First-principles data

Compound & Space group & System & lab value & Theory & Remark & Net magnetic moment [μB per atom] \\
\hline
LuNi5 & P6/mmm & +3% uniaxial strain along [0001], other dimensions held & - & r2SCAN & - & 0.31 \\
tetragonal Fe$_4$Ir & I4/m, no. 87 & - & - & PBEsol & - & 2.05 \\
CuAl2-type FeGe$_2$ & - & +4.5% shear, axes [110] and [001] & - & PBEsol & - & 0.36 \\
MnRh2Sb & I4/mmm & - & - & optB86b-vdW+SOC & - & 1.04 \\
monoclinic Ag$_2$Co$_2$Ir$_3$ & Cm, no. 8 & - & - & HSE06 & doubtful: it relaxed to a cell whose proportions differ from the given one's by over 8% & 0.88 \\
Pd2PtNi5 & Cmmm & - & - & PBEsol & - & 0.56 \\
cubic AlCo$_2$Ta & Fm$\bar{3}$m, no. 225 & - & saturation moment per atom 0.375 μB & PBEsol & doubtful: the smearing may have much effect on the result & 0.49 \\
orthorhombic Co$_3$NiPd$_3$ & Fmm2, no. 42 & with the lattice vectors of Fe$_3$Co$_3$Ni & - & r2SCAN & - & 1.03 \\
Mn2Al3Ga3 & P2/m & - & - & PBEsol & - & 0.44 \\
tetragonal HfMn$_2$Ni$_9$ & P4/mmm, no. 123 & +0.75% strain applied along the [100] axis & - & r2SCAN+rVV10 & - & 0.94 \\
MgV2O4 & I41/amd & at 10 GPa & - & r2SCAN & - & 0.00 \\
cubic Co$_7$Mn & Fm$\bar{3}$m, no. 225 & at 9 gigapascals & - & LDA & - & 1.07 \\
monoclinic Bi$_3$Fe$_2$O$_9$Ru & C2/m, no. 12 & - & - & BEEF-vdW & - & 0.62 \\
TaCr3S8 & R-3m & spins parallel & - & mBEEF & - & 0.60 \\
tetragonal Al$_2$Co$_4$NbTa & P4/mmm, no. 123 & - & - & WC & - & 0.46 \\
Co3Pt2PdNi2 & Pmmm & +2.4% uniaxial strain along [001] & - & r2SCAN & - & 1.10 \\
triclinic Co$_6$NiRh$_4$Ru & P$\bar{1}$, no. 2 & - & - & PBEsol & - & 0.94 \\
Mg2Cu3Si-type Co$_3$GeMn$_2$ & - & (11$\bar{2}$0) in-plane biaxial strain of -0.5% & - & r2SCAN & - & 2.14 \\
tetragonal Fe$_4$Si$_4$U & I4/m, no. 87 & - & - & r2SCAN & not the ground state & 0.22 \\
Ba2RuFeO6 & Fm-3m & - & - & HSE06 & - & 0.80 \\
monoclinic Fe$_2$Se$_4$Zn & C2/m, no. 12 & - & - & PBEsol+SOC & - & 0.28 \\
orthorhombic AuLi$_4$Mn & Cmmm, no. 65 & - & - & PBEsol & not the ground state & 0.00 \\
MnIrO4 & P2/m & -1% biaxial strain in the (100) plane & - & LDA & - & 0.39 \\
NiCO3 & R-3c & +2% uniaxial strain along [1-100] & - & SCAN & not the ground state & 0.40 \\
orthorhombic FeGe$_3$Mn$_2$ & Cmmm, no. 65 & - & - & LDA & - & 0.81 \\
tetragonal Cu$_2$GeMnS$_4$ & I$\bar{4}$2m, no. 121 & (001) in-plane biaxial strain of -1% & - & PBEsol & - & 0.61 \\
monoclinic MnOsSi$_2$ & P2$_1$, no. 4 & at 12 gigapascals & - & PBEsol & - & 0.16 \\
tetragonal FeZn & P4/mmm, no. 123 & - & - & r2SCAN & - & 1.27 \\
monoclinic CoNi$_8$Pt$_2$ & C2/m, no. 12 & (010) in-plane biaxial strain of -0.5% & - & HSE06 & - & 0.88 \\
SrMnSn & P4/nmm & at 1.5 GPa & - & PBEsol & - & 0.00 \\
hexagonal CuGdSi & P6$_3$/mmc, no. 194 & (10$\bar{1}$0) in-plane biaxial strain of -3% & unstrained CuGdSi (AlB2 type, P6/mmm): saturation moment per atom 2.3 μB & r2SCAN & - & 2.36 \\
tetragonal CoCuSe$_2$ & P$\bar{4}$m2, no. 115 & with the lattice vectors of MnCoSe$_2$ & - & LDA & - & 0.55 \\